According to DFT (PBE), Ni4PdFe3Mn2 [P4mm] (+1.5% uniaxial strain along [110]) has an average strain perpendicular to the loading direction of -0.507 %. According to SCAN, VMoTiN3 [Imm2] (at 9 GPa) has a DOS within ~0.2 eV of EF of 0.593 states/eV per atom. According to PBE+SOC, rock-salt ZrN [Fm-3m] has a DOS within ~0.2 eV of EF of 0.326 states/eV per atom and a mean Fermi velocity ⟨vF⟩ of 10.32 10⁵ m/s. At the DFT (PBEsol) level, Ga4Al3N7 [R3m] shows a mh* (harmonic average over directions) of 0.614 m_0. At the HSE06 hybrid DFT level, rock-salt YbSe (+1% biaxial strain in the (001) plane) (remark: 4f levels left out) shows a calculated Eg (direct) of 3.610 eV. At the DFT (PBEsol) level, NbNaO3 [Amm2] (remark: without LO-TO splitting) shows a highest Γ-point phonon frequency of 627 cm^-1. At the PET-OMat-S+D3(BJ) (machine-learned potential) level, chalcopyrite BeSiN2 (+2.4% uniaxial strain along [001]) shows a volume of 8 Å³/atom. When unstrained BeSiN2 (Pna21) is measured, the volume is 8.36 Å³/atom (diffraction). At the HSE06@PBE level, WSeTe [P-3m1] shows a calculated band gap of 1.0 eV. According to DFT (PBEsol), Sc2GaAlO6 [Cm] (-1.5% uniaxial strain along [100]) has an average electron effective mass of 0.57 m_0. At the DFT (PBE) level, GaInCu2S4 [I-4] (remark: doubtful: the gap is so narrow that the bands may be inverted) shows a mh* (harmonic average over directions) of 0.208 m_0. According to DFT (PBEsol), V13Cu3 [P4/mmm] has a density of 6.987 g/cm3, a mean NN distance of 2.536 Å, a lattice parameter a of 5.790 Å, a lattice constant c of 6.046 Å and a mean distance d_avg of the 8 nearest atoms from the Cu site of 2.551 Å. According to DFT (PBE), RhFeSc [Imma] (-3% biaxial strain in the (001) plane) has a magnetic moment per atom of 0.6 μB per atom. According to PET-OMAD-S (machine-learned potential), InGaNAs [P3m1] (-1.2% uniaxial strain along [0001]) has a strain energy of 1.498 meV per atom and a stress along the uniaxial loading direction (positive for tension) of -2.091 GPa. According to DFT (PBEsol), FeCl2 [C2/m] (+1.5% uniaxial strain along [010]) (remark: not the ground state; doubtful) has a DOS within ~0.4 eV of EF of 0.968 states/eV per atom. According to SevenNet-l3i5 (machine-learned potential), TiZr5N6 [P-3m1] has a bulk modulus K of 247 GPa. According to MACE-MPA-0 (machine-learned potential), Pd5Co4Fe3 [Pmmm] has a volume of 13 Å³/atom.